According to DFT (r2SCAN), chalcopyrite copper indium diselenide (+2.4% axial strain in the [110] direction) has a volume of 24.8 Å³ per atom. In experiments on unstrained CuInSe2 (I-42d), the volume is 24.26 Å³/atom (diffraction). According to DFT (PBEsol), CoNi4Al7 in P2/m (at 4 GPa) has a volume of 14.0 Å³ per atom. At the DFT (PBEsol) level, L12 Fe3Ni shows a volume of 10.5 Å³ per atom. According to DFT (PBEsol), fluorite-type lanthanum dihydride (initial space group I4/mmm) has a volume of 14.6 Å³ per atom. In the lab, it shows a volume of 15.00 Å³/atom (diffraction). According to DFT (PBEsol), triclinic InGa3Al2P2As4 in P1 (P1 chemical order, 36% hetero-pairs) has a volume of 22.7 Å³ per atom. According to DFT (PBE), tetragonal SrBaZr2O6 in P4/mmm has a volume of 14.8 Å³ per atom. At the DFT (PBEsol) level, trigonal SrCd2Si2 in P-3m1 shows a volume of 24.4 Å³ per atom. At the PET-OMat-S (machine-learned potential) level, tetragonal ZrVC2 in P4/mmm shows a volume of 11.1 Å³ per atom. According to DFT (PBEsol), cubic YPb3 in Pm-3m has a volume of 27.8 Å³ per atom. As measured, it has a volume of 28.05 Å³/atom (diffraction). According to PBE+U, Li4AuNiO5 in Cmcm has a volume of 10.4 Å³ per atom. At the PET-MAD-S 1.6 (machine-learned potential) level, trigonal CdZnSSe in P3m1 shows a volume of 24.0 Å³ per atom. At the PET-MAD-S 1.6 (machine-learned potential) level, monoclinic hafnia (-3% axial strain in the [001] direction) shows a volume of 11.4 Å³ per atom. In experiments on unstrained HfO2 (P21/c), the volume is 11.53 Å³/atom (diffraction). At the PET-OMAD-S (machine-learned potential) level, In2GaPSb2 in P3m1 shows a volume of 29.4 Å³ per atom. At the MACE-MPA-0 (machine-learned potential) level, Pb2TiHfO6 in P4/mmm shows a volume of 13.5 Å³ per atom. At the DFT (PBEsol) level, orthorhombic PbCd2SeTe2 in Imm2 (at a pressure of 4 GPa) shows a volume of 32.8 Å³ per atom. At the CHGNet 0.3.0 (machine-learned potential) level, chalcopyrite silver aluminum telluride shows a volume of 31.2 Å³ per atom. In experiments on AgAlTe2 (I-42d), the volume is 29.31 Å³/atom (diffraction). At the PW91 level, B2 ScCd (at a pressure of 1 GPa) shows a volume of 21.7 Å³ per atom. According to PET-OMat-S (machine-learned potential), orthorhombic zirconium titanate in Pmn21 has a volume of 19.3 Å³ per atom. According to PET-OMat-S (machine-learned potential), Zr8N5 in P-4m2 has a volume of 15.0 Å³ per atom. At the r2SCAN+D3(BJ) level, monoclinic HfPtS4 in P2/m ((100)-plane biaxial strain: -1.5%) shows a volume of 20.1 Å³ per atom. At the DFT (PBE) level, K6ZnS4 in P63mc shows a volume of 29.6 Å³ per atom. According to MACE-MPA-0 (machine-learned potential), BaHfS3 in Pm-3m has a volume of 24.9 Å³ per atom. At the GFN1-xTB (tight binding) level, trigonal W4S5Se3 in P3m1 ((0001)-plane biaxial strain: -1%) shows a volume of 17.3 Å³ per atom. At the DFT (PBEsol) level, Nb2Ti6Si7Ge in Pmmm shows a volume of 14.7 Å³ per atom. At the vdW-DF-C09 level, orthorhombic RuCuAl2 in Cmme (+2.4% axial strain in the [100] direction) shows a volume of 13.5 Å³ per atom. At the DFT (PBEsol) level, Ta6MnCoC8 in C2/m (-1% biaxial strain in the (100) plane) shows a volume of 10.0 Å³ per atom. According to DFT (PBE), Mg2SnGeO6 in R3 has a volume of 10.8 Å³ per atom. According to DFT (PBEsol), cubic Cu3GaN in Pm-3m (at a pressure of 2.5 GPa) has a volume of 11.8 Å³ per atom. According to MACE-MPA-0 (machine-learned potential), PbHfO3 in I4/m (+3% biaxial strain in the (001) plane) has a volume of 18.5 Å³ per atom. When unstrained PbHfO3 (Pbam) is measured, the volume is 14.10 Å³/atom (100 K, diffraction). At the PET-MAD-S 1.6 (machine-learned potential) level, InAlPBi in Pmm2 shows a volume of 28.5 Å³ per atom. According to DFT-LDA, Ta2VN3 in P-6 (-1.5% biaxial strain in the (0001) plane) has a volume of 10.1 Å³ per atom. According to DFT-LDA, trigonal Ti2MoCu3 in P3m1 has a volume of 13.3 Å³ per atom.